Computed values

UB4 (P4/mbm) | r²SCAN+rVV10 | density 9.31 g/cm³ | energy above competing phases -112 meV/atom | cohesive energy 6.80 eV/atom | states at Fermi level 0.13 per eV per atom [experiment: density = 9.38 g/cm³ (tetragonal, theoretical density), cohesive energy = 6.36 eV per atom (tetragonal, atomization energy from thermochemical data at 298 K)]
Al$_2$BiP (I$\bar{4}$2d), neutral missing Al atom | r2SCAN | change of the net moment by a vacancy 0.00 μB
KMgBO3 (P213), (100) surface | r2SCAN | surface energy 0.78 J/m²
strontium bromoiodide (SrIBr) (Pnma) | HSE06 | calculated least direct gap 4.57 eV | calculated band gap with spin-orbit coupling 4.30 eV [experiment: optical gap = 5.7 eV (78 K)]
PdSnSe$_3$ (C2/m) | G₀W₀@r²SCAN (with r²SCAN's spin-orbit coupling added) | calculated least direct gap by G0W0 with spin-orbit coupling 1.77 eV | calculated excess of the least direct gap over the band gap by G0W0 with spin-orbit coupling 0.23 eV
Y$_2$SiSe (R$\bar{3}$m) | r²SCAN+rVV10 | volume 24.6 Å³ per atom
La$_2$MgBi$_2$ (I4/mmm) | r2SCAN | net magnetic moment 0.00 μB per atom
Pd$_3$Se$_2$(10$\bar{1}$1) surface (R32) | RPBE (remark: on (10−11), next to Pd and Se) | barrier to splitting gaseous O2 in RPBE 1.18 eV | transition-state energy for splitting O2 in RPBE 1.18 eV | energy of O2's fragments side by side in RPBE 0.37 eV
Pb$_2$SiSe$_4$ (P2$_1$/c) | r2SCAN | shear modulus 9 GPa | Young's modulus 22 GPa
L21 Fe$_2$MnGe(110) surface | r2SCAN (remark: on (110), N next to Mn, H to Fe and Mn) | barrier to splitting adsorbed NH3 in r2SCAN 1.05 eV | barrier to splitting gaseous NH3 in r2SCAN 0.13 eV | transition-state energy for splitting NH3 in r2SCAN 0.131 eV
ScGeSi (Cmcm) | r²SCAN+rVV10 | bulk modulus 92 GPa
wolfram (W) (Im$\bar{3}$m), dilute-limit V incorporation | r2SCAN | heat of solution of V on W's site -0.52 eV | heat of solution of V on W's site at saturation -0.08 eV | change of volume by one atom of V on W's site -2.5 Å³ | binding energy of V on W's site with a vacancy -0.18 eV
ReCd$_{11}$As$_{24}$ (C222) | r²SCAN+rVV10 | formation energy -0.03 eV per atom
Hf$_2$AsTe$_2$ (R$\bar{3}$m) | optB86b-vdW | volume 25.4 Å³ per atom
Ti4Ni2P3 (Amm2) | PBEsol | shear modulus 111 GPa | Young's modulus 280 GPa
CaTl$_2$Bi (P4/mmm) | r²SCAN+rVV10 | elongation of the equilibrium shape 1 | flatness of the equilibrium shape 1.265 | mean surface energy of the equilibrium shape 0.55 J/m² | formation energy of a 5 nm particle -0.316 eV per atom | sphericity of the equilibrium shape 0.92
Ta$_3$Al$_3$C (Fd$\bar{3}$m) | r2SCAN | calculated band gap 0.00 eV
anhydrous magnesium perchlorate (Mg(ClO$_4$)$_2$) (P2$_1$/c) | r²SCAN+rVV10 | net magnetic moment 0.00 μB per atom
Mn2Pd7Sn3 (I4/mmm) | r2SCAN (remark: the magnetic order is undecided) | largest atomic moment 4.20 μB | magnetisation 0.54 T | size of the spin polarisation at Fermi level 2 % | lead of parallel spins over the best other order 0.0 meV per magnetic atom
TiTa$_3$N$_4$(310) surface (Pm$\bar{3}$m) | r2SCAN (remark: perhaps lowered by a distortion) | surface energy 1.63 J/m²
spinel ZnIn2O4 (Fd-3m) | PBEsol | density 6.72 g/cm³ | energy above competing phases 32 meV/atom
Mg5Se4S (Immm), (105) surface | r²SCAN+rVV10 | surface energy 0.53 J/m²
Rh$_2$Sn (Pnma) | r2SCAN | volume 15.8 Å³ per atom [experiment: volume = 15.94 Å³/atom (diffraction)]
CaAu(111) surface (Cmcm) | r²SCAN+rVV10 | surface energy 0.82 J/m²
NbRh$_2$ (Cmmm) | r2SCAN | net magnetic moment 0.00 μB per atom
HfSnSe (P4/nmm), (100) surface | r2SCAN | work function 4.54 eV
La$_2$Ni$_2$I (C2/m) | r²SCAN+rVV10 | volume 25.9 Å³ per atom
Y$_2$O$_2$(O$_2$) (C2/m) | G0W0 with the Bethe-Salpeter equation (from r²SCAN) | energy of the lowest direct exciton by G0W0 and the Bethe-Salpeter equation 4.81 eV | calculated binding energy of the exciton that the optical gap counts 1.91 eV
ThFe$_4$Co(21$\bar{3}$1) surface (P$\bar{6}$m2) | r2SCAN | surface energy 2.06 J/m²
AlSiS (R$\bar{3}$m), neutral missing S atom, S-rich | HSE06 | formation energy 4.29 eV
ScTiP (Pnma) | r²SCAN+rVV10 | shear modulus 89 GPa | Young's modulus 218 GPa
RhAsTe (P2$_1$3) | r²SCAN+rVV10 | formation energy -0.57 eV per atom